Calculated properties

1. ordered Sn0.25Si0.75O2 (space group Fmm2): LDA (remark: doubtful) hole conductivity effective mass (directional harmonic mean) 1.957 m0
2. Ge2ZrTiO6 (space group Fm-3m): GW (G0W0@PBE) calculated band gap 1.70 eV
3. TiV2WN4 (space group Pmm2), +1.6% (001) biaxial strain: PET-OMat-S (machine-learned potential) average volume per atom 9.6 Å3/atom
4. MnPb (space group P2_13): PBEsol enthalpy of formation 0.53 eV atom⁻¹
5. low quartz (silica), at 6 GPa: PBEsol effective mass of electrons 0.47 m0 [experiment: SiO2 (amorphous): electron mass 0.5 m_e (film, tunnelling effective mass, thermally grown thin oxide, Fowler-Nordheim tunnelling)]
6. delafossite CuInO2 (space group R-3m), +2.25% biaxial strain in the (0001) plane: r2SCAN lowest zone-center optical phonon frequency (negative if imaginary) 127.2 1/cm
7. Si2GeSn (space group P3m1), -3% biaxial strain in the (0001) plane: PET-OMat-S (machine-learned potential) average volume per atom 24.2 Å3/atom
8. Ti5C2N3 (space group R-3m), -1% (0001) biaxial strain: PBEsol average DOS within approximately ±0.2 eV of the Fermi level 0.282 states/eV per atom, elastic strain energy 3.879 meV per atom, mean in-plane normal stress in the tension-positive convention -6.403 GPa
9. ScGaN2 (space group R-3m), on the lattice of ScInN2: PBE (remark: without LO-TO splitting) highest Γ-point phonon frequency 544 1/cm
10. antifluorite magnesium plumbide, at 3 GPa: PBE calculated band gap 0.00 eV
11. MoPt2Si3 (space group Pmc2_1): PBE (remark: doubtful: it includes the strain energy of another functional's geometry) enthalpy of formation -0.61 eV atom⁻¹
12. SrAg2Al2 (space group I4/mmm): r2SCAN average DOS within approximately ±0.2 eV of the Fermi level 0.487 states/eV per atom
13. iron platinum (space group P-6m2): PBE average DOS within approximately ±0.2 eV of the Fermi level 0.858 states/eV per atom, mean magnitude of the group velocity on the Fermi surface 3.725 10⁵ m/s, spin polarisation near the Fermi level -55.38 %, maximum atom-resolved spin moment 2.864 μ_B [experiment: FePt (CuAuI type, P4/mmm): ordered moment 2.8 μB (for Fe, 300 K, atomically ordered)]
14. H2SeO4 (space group P212121), +0.5% uniaxial strain along [010]: r²SCAN+D3(BJ) lattice parameter along the a axis 4.566 Å, unit cell dimension b 8.112 Å, lattice constant c 8.210 Å, theoretical density 3.167 g cm⁻³, average nearest-neighbor distance 1.261 Å, minimum first-shell distance around O 1.011 Å [experiment: H2SeO4 (P212121): a = 4.623, b = 8.181, c = 8.542 Å (diffraction, on the paper's own axes); unstrained H2SeO4 (P212121): density 2.9508 g/cm³ (288 K)]
15. Ba2SiN2Cl2 (space group C2/m), at 2 GPa: PBE lattice parameter along the a axis 11.00 Å, unit cell dimension b 4.403 Å, lattice constant c 7.475 Å, theoretical density 3.770 g cm⁻³, average nearest-neighbor distance 2.349 Å
16. corundum-type V2O3 (space group R-3c), +3% uniaxial strain along [0001], other dimensions held: PBE average nearest-neighbor distance 1.997 Å, minimum first-shell distance around O 1.997 Å, distance from O to its farthest first-shell neighbor 2.056 Å